Computed values

According to DFT-LDA, monoclinic ordered CoAuIn1.5Al1.5 (Pm) ((001) biaxial strain, ε = +2.4%) has a computed energy band gap of 0.00 eV.
At the DFT (PBEsol) level, tetragonal ordered Ge0.5Si0.5O2 (I41md) (+0.5% [110] uniaxial strain) shows an a-axis lattice constant of 6.104 angstrom, a cell length c of 5.572 angstrom, a crystal density of 5.270 g/cm³, a mean NN distance of 1.790 angstrom, a shortest Si–neighbor distance in the first coordination shell of 1.767 angstrom and a d_max from Si to its first coordination shell of 1.864 angstrom.
According to DFT (PBEsol), tetragonal ordered Sn0.25Si0.75 (P-4m2) has a volume per atom of 23.2 Å3/atom.
According to SevenNet-0 (machine-learned potential), tetragonal Sr2ZrRuO6 (I4/m) has a volume per atom of 13.5 Å3/atom.
At the rVV10 level, monoclinic ordered W0.75Mo0.25Se0.5Te1.5 (Pm) ((001) biaxial strain, ε = -1%) shows an electronic density of states near the Fermi level (within about 0.4 eV) of 0.283 states/eV per atom.
According to DFT (PBEsol), rhombohedral ordered Zn0.5Cd0.5S0.5Se0.5 (R3m) has a heat of formation of -0.65 eV atom⁻¹.
According to DFT (PBE), tetragonal SrTi2ZrO6 (P4/mmm) (external pressure of 16 GPa) has an a-axis lattice constant of 3.805 angstrom, a cell length c of 7.556 angstrom, a crystal density of 5.625 g/cm³, a mean NN distance of 2.037 angstrom, a shortest Sr–neighbor distance in the first coordination shell of 2.691 angstrom and a d_max from Sr to its first coordination shell of 2.815 angstrom.
According to DFT (PBE), rhombohedral SnPbTe2 (R-3m) (remark: without LO-TO splitting) has a maximum zone-center phonon frequency (no LO-TO splitting) of 105 1/cm. As measured, Pb0.5Sn0.5Te (alloy, cubic rocksalt, Fm-3m) has a highest zone-centre phonon of 29.04 cm⁻¹ (5 K, inelastic neutron scattering).
According to rev-vdW-DF2, CrSBr (Pmmn) (at 6 GPa) has a volume per atom of 19.1 Å3/atom.
According to DFT (r2SCAN), monoclinic Ba2LaVO6 (C2/m) (remark: doubtful: it includes the strain energy of another functional's geometry) has a heat of formation of -3.11 eV atom⁻¹.
At the MACE-MPA-0 (machine-learned potential) level, orthorhombic ordered AgIn0.5Al0.5Se2 (Fmm2) shows a relative energy vs. I-4 ordering of 24.97 meV per atom.
According to DFT-LDA, 1T-HfSe2 (P-3m1) (-2% biaxial strain in the (0001) plane) has a strain energy Es of 9.035 meV per atom and an average in-plane normal stress (+ tensile, − compressive) of -2.804 GPa.
At the DFT (PBEsol) level, Li3N-type Na3N (+3.38% shear deformation between [0001] and [1-100]) shows a computed energy band gap of 0.00 eV.
According to MACE-MPA-0+D3(BJ) (machine-learned potential), monoclinic ordered Mg0.2Zn0.8O (C2/m) ((001) biaxial strain, ε = -1.5%) has a volume per atom of 9.7 Å3/atom.
According to GW (G₀W₀@PBE), B1 ZnO has a computed energy band gap of 2.29 eV. As measured, ZnO (P63mc) has a band gap of 3.4 eV (0 K).
At the DFT-LDA level, rhombohedral CoAl (R-3m) shows a net magnetization of 0.24 μB/atom.